Calculated properties

When La2Pt4AlSi3 [#21] is calculated with r2SCAN meta-GGA, the lattice parameter along the a axis is 6.067 Å, the b is 6.078 Å and the lattice parameter c is 10.05 Å.
We ran r2SCAN meta-GGA on Ti2Mn2IrCoGe2 [#115] and found that its lattice parameter along the a axis is 4.150 Å and its lattice parameter c is 5.887 Å.
When NaBa2O6I [Fm-3m] is calculated with DFT (PBEsol), the lattice parameter along the a axis is 8.372 Å, the density ρ is 5.893 g/cm3 and the average bond length from Ba to its 12 closest atoms is 2.965 Å. In the lab, NaBa2O6I (Fm-3m) shows a = 8.338 Å (293 K, powder X-ray diffraction).
When Ni substituting for Pt (next to 6 Pt and 6 Rh) in Rh3Pt5 [I4/mmm] (1 in 20) is calculated with r2SCAN meta-GGA, the lattice parameter along the a axis is 5.485 Å, the lattice parameter c is 7.781 Å, the average nearest-neighbor distance at the 12-coordinate dopant site is 2.705 Å and the relative change in volume per atom is -0.459 %.